compound & symmetry & system & method & result & experiment \\
\hline
PtCo$_{2}$Ge$_{6}$ & Immm, #71 & - & PET-OMat-S (machine-learned potential) & E$_{form}$ -0.20 eV atom⁻¹ & - \\
MoReTe4 & P-6m2 & - & DFT-PBE & electronic DOS in a window of about ±0.2 eV centered on the Fermi energy 0.468 states/eV per atom; spin polarisation of the electronic states near the Fermi level 47.95 %; highest spin magnetic moment among all atomic sites 0.800 Bohr magnetons & - \\
CoAg & P$\bar{6}$m2, #187 & - & DFT-PBEsol & E$_{form}$ 0.46 eV atom⁻¹ & - \\
zirconia (ZrO$_{2}$) & Pca2$_{1}$, #29 & +3% isotropic strain within the (100) plane & DFT-r2SCAN & V/N 11.8 Å³/atom & unstrained ZrO2 (Pca21): volume = 11.28 Å³/atom (diffraction) \\
SiGe & R$\bar{3}$m, #166 & keeping the SiSn lattice & DFT-PBEsol & shear modulus (VRH average) 38.45 GPa; E$_{Hill}$ 70.62 GPa; single-crystal elastic constant C11 73.33 GPa; single-crystal elastic constant C12 -5.14 GPa; single-crystal elastic constant C13 -7.48 GPa; single-crystal elastic constant C33 75.68 GPa & - \\
Hf$_{2}$Sn$_{2}$SeS$_{7}$ & P1, #1 & +1% isotropic strain within the (001) plane & PET-MAD-S 1.6 (machine-learned potential) & energy difference ΔE with respect to the unstrained lattice 1.882 meV/atom; average in-plane stress (σ$_{xx}$ + σ$_{yy}$)/2 (tensile > 0) 1.459 GPa & - \\
Ba3Sn2Te7 & I4/mmm & at 1 GPa & DFT-PBEsol & volumetric strain -2.827 % & - \\
TaNb$_{3}$N$_{4}$ & Pmm2, #25 & +4.5% isotropic strain within the (001) plane & SCAN & energy difference ΔE with respect to the unstrained lattice 93.74 meV/atom; average in-plane stress (σ$_{xx}$ + σ$_{yy}$)/2 (tensile > 0) 28.92 GPa & - \\
WMoSe2Te2 & P-6m2 & -2.25% biaxial strain in the (0001) plane & SevenNet-0+D3(BJ) (machine-learned potential) & V/N 21.6 Å³/atom & - \\
platinum disulfide (PtS$_{2}$) & P$\bar{3}$m1, #164 & - & GFN1-xTB (tight binding) & V/N 16.1 Å³/atom & volume = 18.26 Å³/atom (diffraction) \\
8H-ZnS & P63mc & +1.5% uniaxial strain along [0001] & PET-OMAD-S (machine-learned potential) & V/N 19.4 Å³/atom & unstrained ZnS (8-layer polytype, P63mc): volume = 19.71 Å³/atom (diffraction) \\
LaTiAsO6 & P312 & - & RPBE & computed smallest direct gap 2.720 eV & - \\